## MoSTe [P-6m2, No. 187]
HSE06 hybrid DFT results
theoretical E_gap (HOMO-LUMO): 0.000 eV

## Cu2SO5 [C2/m]
CAM-B3LYP results
theoretical E_gap (HOMO-LUMO): 6.306 eV
maximum atom-resolved spin moment: 0.783 μ_B
measured: ordered moment = 0.86 μB (monoclinic dolerophanite, for Cu, 1.5 K, neutron powder diffraction)

## Ga4Al2N5P [Cm], neutral Ga vacancy (site 3 of 4), 36-atom cell
r²SCAN0 results
theoretical E_gap (HOMO-LUMO): 0.000 eV

## ZrTiSe2Te2, isolated sheet
GGA-PBEsol results
theoretical E_gap (HOMO-LUMO): 0.000 eV

## Cu2HgSnS2Se2 [Fmm2, No. 42]
MS-B86bl results
theoretical E_gap (HOMO-LUMO): 0.056 eV

## Ge3Si4 [R-3m, No. 166], neutral native Ge interstitial, 42-atom cell
SOGGA11 results
theoretical E_gap (HOMO-LUMO): 0.000 eV

## Cr2PdTe6, isolated sheet
r2SCAN meta-GGA results
remark: doubtful: the moment doesn't fit the electron count, so bands are partly filled on this k-mesh
theoretical E_gap (HOMO-LUMO): 0.000 eV

## Pb3Sn3SeTe5 [P2/m], In substituting for Pb (next to 6 Te), 1 in 6
LAK results
theoretical E_gap (HOMO-LUMO): 0.000 eV

## Cs2MoCl4Br2 [I4/mmm, No. 139], substitutional Rb impurity at the Cs site, 1 in 8
r²SCANh results
theoretical E_gap (HOMO-LUMO): 1.106 eV
total spin magnetic moment of the cell: 8 μ_B
maximum atom-resolved spin moment: 1.525 μ_B

## PtPdTe2Se2 [P21/c, No. 14], substitutional P impurity at the Se site, 1 in 8
optPBE-vdW results
theoretical E_gap (HOMO-LUMO): 0.000 eV

## Cs2AgAuTe2 [P-6m2, No. 187], substitutional Ba impurity at the Cs site, 1 in 8
GGA-PBEsol results
theoretical E_gap (HOMO-LUMO): 0.000 eV

## hexagonal Ge2Bi2Te5
HSE06 hybrid DFT results
theoretical E_gap (HOMO-LUMO): 0.071 eV

## TiMn2S6 [P-3m1, No. 164], neutral Ti antisite on the Mn site, 36-atom cell
HISS results
theoretical E_gap (HOMO-LUMO): 0.156 eV
total spin magnetic moment of the cell: 21 μ_B
maximum atom-resolved spin moment: 3.576 μ_B

## Sn3Ge3Si2 [Pm], In substituting for Sn (next to 1 Ge, 1 Si and 2 Sn), 1 in 12
vdW-DF2 results
theoretical E_gap (HOMO-LUMO): 0.000 eV

## MnCr2SnO6 [R3, No. 146], substitutional Fe impurity at the Cr site (site 2 of 2), 1 in 8
HSE06 hybrid DFT results
theoretical E_gap (HOMO-LUMO): 2.260 eV
total spin magnetic moment of the cell: 6 μ_B
maximum atom-resolved spin moment: 4.551 μ_B

## NbS3-I, substitutional Na impurity at the Nb site (site 1 of 2), 1 in 8
HSE06+D3(BJ) results
theoretical E_gap (HOMO-LUMO): 0.033 eV